Calculated properties

formula, space group, system, functional, remark, result, experiment
tetragonal Ca2MgAu4Ga3, P-4m2, -, HSE12+SOC, -, computed band gap 0.00 eV, -
tetragonal YCo2As2, I4/mmm, -, PET-OMat-S (machine-learned potential), -, bulk modulus 115 GPa, -
hexagonal Ti2PtAl3, P6_3/mmc, -, DFT-r2SCAN, -, formation energy -0.78 eV/atom, -
HfVNi4Si4, Cmmm, -, DFT-r2SCAN, "doubtful: a missing or small moment may come from starting with too little spin, or none", volume 12.8 Å³/atom, -
In4NAs3, P3m1, -, DFT-r2SCAN, -, density 5.787 g/cm³; mean distance to the nearest neighbour 2.460 Å; lattice constant a 4.127 Å; lattice constant c 13.58 Å; mean distance from the As site to its 4 nearest neighbours 2.599 Å, -
CuAu-ordered CuGaS2, P-4m2, -, WC, without LO-TO splitting, highest zone-center phonon frequency 345 cm-1, "CuGaS2 (chalcopyrite, I-42d): highest zone-centre phonon = 372 cm⁻¹ (Raman spectroscopy)"
rhombohedral SnBi2ZrO6, R3, [0001]–[1-100] shear strain: +1.5%, DFT-HSE06, -, mean distance to the nearest neighbour 2.161 Å; shortest distance from Sn to its first shell of neighbours 2.358 Å; longest distance from Sn to its first shell of neighbours 2.578 Å, -
trigonal Na2PbMnP2O8, P-3m1, -, HLE16, doubtful, hole mass (harmonic mean over directions) 2.145 m_e, -
orthorhombic Sr2FeO3H, Immm, -, rMS-RPBEl, -, density of states within about 0.2 eV of the Fermi level 0.201 states/eV per atom; spin polarisation near the Fermi level -50.41 %; largest spin moment on one atom 2.002 μB, -
WMo2Si2C5, R3m, -, DFT-PBEsol, -, formation energy 0.32 eV/atom, -
Ga6PAs5, C2, +2% uniaxial strain along [100], GW (G0W0@PBEsol), -, computed band gap 1.27 eV, -
MnN2Se2, P-3m1, "+3% biaxial strain in the (0001) plane, other dimensions held", rev-vdW-DF2, -, net magnetic moment 0.57 μB/atom, -
tetragonal InGaPSb, P-4m2, -, PBE0, -, computed smallest direct gap 1.030 eV, -
C18H16N2O4, P-1, at 3 GPa, PBEsol+D3(BJ), -, computed smallest direct gap 2.431 eV, -
rhombohedral ZnSiCl6, R-3, -, DFT-PBEsol, -, hole mass (harmonic mean over directions) 1.367 m_e, -
Re3S2Se2Te2, P3m1, -, r2SCAN+D3(BJ), -, density 8.823 g/cm³; mean distance to the nearest neighbour 2.533 Å; lattice constant a 3.374 Å; lattice constant c 19.77 Å; mean distance from the Re site to its 6 nearest neighbours 2.534 Å, -
Li8In, I4/mmm, -, DFT-PBEsol, -, volume 19.0 Å³/atom, -
tetragonal Cd3Dy, I4/mmm, -2.4% uniaxial strain parallel to [110], DFT-r2SCAN, -, computed band gap 0.00 eV, -
Al4BP5, I-4m2, -, MACE-MPA-0 (machine-learned potential), -, elastic constant C44 60.04 GPa; Poisson's ratio (Hill average) 0.307; Vickers hardness (empirical estimate) 6.561 GPa; longitudinal speed of sound in a polycrystal 8.046 km/s; transverse speed of sound in a polycrystal 4.250 km/s; elastic Debye temperature 531.1 K, -
tetragonal Sr2Ag2MnO2Se2, I4/mmm, -, MACE-MPA-0 (machine-learned potential), -, elastic constant C44 22.59 GPa; Poisson's ratio (Hill average) 0.285; longitudinal speed of sound in a polycrystal 3.982 km/s; transverse speed of sound in a polycrystal 2.185 km/s; elastic Debye temperature 269.6 K, -
cubic LiAu2Al, Fm-3m, -, DFT (LDA), -, volume 14.5 Å³/atom, -
tetragonal CoNi2Ge, P4/mmm, -, DFT-HSE06, -, computed band gap 0.00 eV, -
CuV2O6, P-1, "+2% uniaxial strain along [001], other dimensions held", HISS, -, computed band gap 4.41 eV, -
monoclinic Sn4S2OSe3Te2, Pm, biaxially strained by +0.8% in the (001) plane, DFT (LDA), -, density of states within about 0.4 eV of the Fermi level 0.243 states/eV per atom, -
α-oxygen (O), -, biaxially strained by -3% in the (100) plane, HSE06+D3(BJ), -, computed band gap 4.00 eV, -
Cd3SSe2, P3m1, +2.4% uniaxial strain along [0001], DFT-r2SCAN, -, volume 28.0 Å³/atom, -
α-V2O5, Pmmn, -, r2SCAN+D3(BJ), doubtful: it relaxed to a cell whose proportions differ from the given one's by over 8%, formation energy -2.47 eV/atom, "formation enthalpy = -373 kcal/mol, or -2.31 eV/atom (298 K)"
orthorhombic LaCrC2, Amm2, at a pressure of 8 GPa, PBEsol+SOC, -, "largest spin moment on one atom 1.291 μB; largest orbital moment on one atom, in size 0.008 μB", -
La2Fe17, R-3m, -2% biaxial strain in the (0001) plane, DFT-PBEsol, -, "spin polarisation near the Fermi level -3.76 %; largest spin moment on one atom 2.395 μB; energy relative to the unstrained cell 6.597 meV/atom; mean in-plane stress, positive in tension -4.019 GPa", -
tetragonal Ag5Al2, I4/mmm, at a pressure of 2.5 GPa, DFT (LDA), -, reflectance at 589 nm 66.93 %; refractive index at 589 nm 1.809; extinction coefficient at 589 nm 3.740; refractive index at 193 nm 1.131; extinction coefficient at 193 nm 1.304, -
CoB, Pnma, +1.5% biaxial strain in the (100) plane, TPSS, -, density of states within about 0.2 eV of the Fermi level 0.185 states/eV per atom, -
monoclinic BeCdHgTe3, Cm, -, DFT-HSE06, -, volume 30.4 Å³/atom, -